Simulation summary

Task: estimate the r2SCAN result for CoAlGe in #62.
Answer: total magnetic moment per atom 0.00 μB/atom

Q: What does r2SCAN+rVV10 give for Y6NiCl10 in #2?
A: The total magnetic moment per atom is 0.00 μB/atom.

Task: estimate the r2SCAN+rVV10 result for cubic perovskite barium ruthenate in #221.
Answer: total magnetic moment per atom 0.44 μB/atom
Experiment gives it a saturation moment per atom of 0.16 μB (3C cubic perovskite).

Task: estimate the r2SCAN result for LiGeBO4 in I212121.
Answer: total magnetic moment per atom 0.00 μB/atom

Task: estimate the r2SCAN+rVV10 result for KCu2Sb2 in #139.
Answer: total magnetic moment per atom 0.00 μB/atom

Q: What does r2SCAN give for Ni3Pb2S2 in #199 (remark: the magnetic order is undecided)?
A: The total magnetic moment per atom is 0.03 μB/atom.

Q: What does r2SCAN+rVV10 give for NaLa2RuO6 in #14?
A: The total magnetic moment per atom is 0.00 μB/atom.

Task: estimate the r2SCAN result for Mn2Ni3Sb2 in #122.
Answer: total magnetic moment per atom 1.18 μB/atom

Q: What does r2SCAN give for Yb3InF in #221?
A: The total magnetic moment per atom is 0.00 μB/atom.

Q: What does r2SCAN give for TiCrGe in #139?
A: The total magnetic moment per atom is 0.00 μB/atom.

Q: What does r2SCAN+U give for Rb3CoF6 in P21/c (remark: the magnetic order is undecided)?
A: The total magnetic moment per atom is 0.00 μB/atom.

Task: estimate the r2SCAN result for K2Li14Zr3O14 in #71.
Answer: total magnetic moment per atom 0.00 μB/atom